compound	symmetry	case	functional	remark	EA [eV]	observed
hafnium tungstate (HfW2O8)	P-3m1	freestanding sheet, 3 layers	rVV10	-	5.4	-
Bi4Sb2SeTe8	-	sheet	HSE06 hybrid DFT	-	4.4	-
(311)-oriented cuprite cuprous oxide surface	-	3.8 Å film	DFT (PBEsol)	-	4.5	Cu2O (cuprite, Pn-3m): electron affinity = 3.2 eV
Zn3S2Te	P63mc	(10-10) surface, 10.3 Å film	HSE03+SOC	-	3.9	-
ordered GaSe0.5S0.5	-	freestanding sheet	PBEsol+D3	-	3.7	-
(11-20)-oriented NiRuTa2Si2 surface	R3m	4.1 Å film	HISS	-	4.1	-
ordered GaTe0.375Se0.625	Cm	freestanding sheet, 2 layers	DFT-LDA	doubtful	4.5	-
(001)-oriented AuSrP surface	P2_13	9.8 Å film	PBEsol+D3	-	3.1	-
Sr3RhN3	P63/m	(0001) surface, 13.1 Å film	HISS	doubtful	2.8	-
(110)-oriented SnPb4SeTe4 surface	I4mm	9.5 Å film	HSE06 hybrid DFT	-	3.6	-
WMoS2Se2	P2/m	sheet, 2 layers	vdW-DF2	-	3.8	-
(100)-oriented ordered In0.8Ga0.2As0.4Sb0.6 surface	I-4m2	8.9 Å film	HSE06 hybrid DFT	-	3.8	-